Within hybrid DFT (HSE06), Ge1 Li2 O3 (space group Cmc2₁) is found to have a polycrystalline shear modulus G of 45.7 GPa, a Young's modulus (isotropic average) of 113 GPa, a Poisson's ratio of a randomly oriented polycrystal of 0.240, an elastic stiffness constant C11 of 135 GPa, an elastic stiffness constant C12 of 42.9 GPa and an elastic stiffness constant C13 of 44.9 GPa. Cs2HgSe2 (space group Pbam) was studied in r2SCANh, where its calculated lowest direct bandgap equals 2.88 eV. Measurements on it find an optical gap of 2.9 eV (powder, diffuse reflectance onset). Within PBE0, Br2 La1 S2 Sb1 (space group P2₁/c) is found to have an a-axis lattice constant of 8.745 Å, a b of 9.295 Å, a lattice constant c of 18.552 Å and a crystallographic angle β of 103.13 degrees. Within TASK, chalcopyrite AgInS₂ (on the r2SCAN structure) is found to have a calculated lowest direct bandgap of 1.65 eV. In experiments on AgInS2 (I-42d), the band gap is 1.87 eV (tetragonal chalcopyrite). wakefieldite-(Nd) (NdVO₄) was studied in DFT (PBEsol), where its a-axis lattice constant equals 7.333 Å and its lattice constant c equals 6.387 Å. Experimentally, NdVO4 (I41/amd) has a = 7.331, c = 6.436 Å (zircon, powder XRD Rietveld). Within vdW-DF3-opt2, hcp Er is found to have a polycrystalline shear modulus G of 30.0 GPa, a Young's modulus (isotropic average) of 74.1 GPa, a Poisson's ratio of a randomly oriented polycrystal of 0.235, an elastic stiffness constant C11 of 84.0 GPa, an elastic stiffness constant C12 of 24.7 GPa and an elastic stiffness constant C13 of 26.7 GPa. Measurements on Er (P63/mmc) find a shear modulus of 29.6 GPa (hcp), a Young's modulus of 73.4 GPa (hcp), a Poisson's ratio of 0.237 (298 K), a C11 of 86.34 GPa (hexagonal, single crystal, 298 K), a C12 of 29.4 GPa (single crystal) and a C13 of 22.7 GPa (hcp, single crystal, 298 K). cubic BaSnO3 (space group Pm-3m) was studied in r2SCAN0, where its heat of formation equals -2.47 eV/atom. C15 ScNi₂ was studied in HSE06+D3, where its V/N equals 12.8 Å³/atom. When it is measured, the volume is 13.84 Å³/atom (diffraction). Within vdW-DF-cx, BaMnO3 (space group P63mc) is found to have a spin magnetic moment of Mn of 2.15 μB. In the lab, BaMnO3 (hexagonal, P63/mmc) shows an ordered moment of 3 μB (for Mn, 1.8 K). Within LAK, L21 Pd₂HfIn is found to have a heat of formation of -0.61 eV/atom. Ag2 Ge1 S3 (space group Cmc2₁) was studied in DFT (PBEsol), where its a-axis lattice constant equals 11.683 Å, its b equals 6.894 Å and its lattice constant c equals 6.431 Å. Measurements on it find a = 11.79, b = 7.075, c = 6.342 Å (powder XRD refinement, on the paper's own axes). Mo3 O8 Zn2 (space group P6₃mc) was studied in DFT (PBE), where its V/N equals 11.3 Å³/atom. Experimentally, it has a volume of 10.94 Å³/atom (diffraction). cubic NiS₂ was studied in revTPSS, where its spin magnetic moment of Ni equals 0.96 μB. Experimentally, NiS2 (Pa-3) has an ordered moment of 1.17 μB (for Ni, 4.2 K, neutron powder diffraction). B6 Na3 O13 V1 (space group P2₁2₁2₁) was studied in PBE+U (remark: it relaxed far from the starting structure), where its calculated band gap E_g equals 3.58 eV. B3 MgS was studied in r2SCAN+rVV10, where its V/N equals 22.5 Å³/atom. As measured, MgS (Fm-3m) has a volume of 17.61 Å³/atom (diffraction). Li2 O1 (space group Fm3̄m) was studied in LAK, where its calculated band gap E_g equals 6.00 eV. Measurements on Li2 O1 (Fm-3m) find a band gap of 8.0 eV. LaCuOS (space group P4/nmm) was studied in vdW-DF-cx, where its heat of formation equals -2.15 eV/atom. Within RPA, zinc blende ZnS (on the r2SCAN structure) is found to have an E_coh of 2.95 eV/atom. In the lab, it shows a cohesive energy of 609 kJ/mol (zinc blende). Within PBE0, Ca1 Fe1 O6 Si2 (space group C2/c) is found to have an electronic part of the relative permittivity (ε_el) of 2.99. Within PBE0, Cs2 Ge3 Te8 Zn1 (space group P2₁2₁2₁) (on the r2SCAN+rVV10 structure) is found to have a calculated lowest direct bandgap of 1.79 eV. In experiments on Cs2 Ge3 Te8 Zn1 (P212121), the band gap is 1.07 eV (orthorhombic). Within revPBE+D3, CuAl₂O₄ spinel is found to have an a-axis lattice constant of 8.104 Å. Experimentally, it has a = 8.082 Å (powder X-ray diffraction). Mn2 O4 Si1 (space group Pnma) was studied in r2SCAN+U, at 300 K with vibrations, where its V/N equals 11.8 Å³/atom. When it is measured, the volume is 11.62 Å³/atom (diffraction). Within rVV10, Ca3 Li1 O6 Os1 (space group R3̄c) is found to have a heat of formation of -2.50 eV/atom. Within revTPSS, mullite-type PbAlO(BO₃) is found to have a heat of formation of -2.33 eV/atom. AlB2-type VB₂ was studied in DFT (PBE), where its elastic stiffness constant C33 equals 485 GPa, its elastic stiffness constant C44 equals 224 GPa and its elastic stiffness constant C66 equals 281 GPa. Ga4 Ge1 Pb4 S12 (space group P4̄2₁c) (on the r2SCAN structure) was studied in an optimally tuned hybrid with spin-orbit coupling, where its calculated lowest direct bandgap equals 3.23 eV. In the lab, it shows a band gap of 2.35 eV (optical spectrum). α-Rh₂O₃ was studied in rVV10, where its V/N equals 11.1 Å³/atom. Within vdW-DF2, Be2 C1 (space group Fm3̄m) is found to have an elastic stiffness constant C33 of 561 GPa, an elastic stiffness constant C44 of 184 GPa and an elastic stiffness constant C66 of 184 GPa. Within DFT (PBE), CsYTe3O8 (space group R-3) is found to have a heat of formation of -1.69 eV/atom. SrFe12O19 (space group P63/mmc) was studied in DFT (LDA), where its V/N equals 8.8 Å³/atom. Experiment gives SrFe12O19 (P63/mmc) a volume of 10.39 Å³/atom (diffraction). Within revPBE, Co3 Lu1 (space group R3̄m) is found to have a heat of formation of -0.20 eV/atom. Cs2 Hg3 S4 (space group Ibam) was studied in PBE0, where its a-axis lattice constant equals 6.385 Å, its b equals 11.765 Å and its lattice constant c equals 14.616 Å. When Cs2 Hg3 S4 (Ibam) is measured, a = 6.278, b = 11.601, c = 14.431 Å (293 K, diffraction, on the paper's own axes).